| Formula | Space group | Functional | Result | expt. |
|---|---|---|---|---|
| Ta3NbN4 | P-62m | r²SCAN | formation energy -1.4 eV per atom | - |
| TlPbIn9Hf3(BO3)14 | R3 | r²SCAN | formation energy -2.5 eV per atom | - |
| bismuth copper oxysulfide (BiCuOS) | P4/nmm | HSE | theoretical lowest direct bandgap 1.55 eV; bandgap calculated with spin–orbit coupling (SOC) 0.97 eV | optical gap 1.1 eV (powder, 298 K, approximate, optical absorption spectroscopy), band gap 1.1 eV (tetragonal ZrCuSiAs type, powder, 300 K, UV-Vis diffuse reflectance) |
| Ba2Cu3Ag14 | R-3m | r²SCAN | magnetic moment per atom 0.0 Bohr magnetons per atom | - |
| Ti2WAl (1 1 1) | Fm-3m | r²SCAN | workfunction 3.9 eV | - |
| Sr2Al3O6 | I-43m | r²SCAN | magnetic moment per atom 0.0 Bohr magnetons per atom | - |
| TiV2MoO10 | P4/n | r2SCAN+rVV10 | shear modulus of elasticity 38 GPa; elastic modulus (E) 88 GPa | - |
| Na2LuBiTe4 (0001) | R-3m | r2SCAN+rVV10 | surface energy σ 0.5 J/m^2 | - |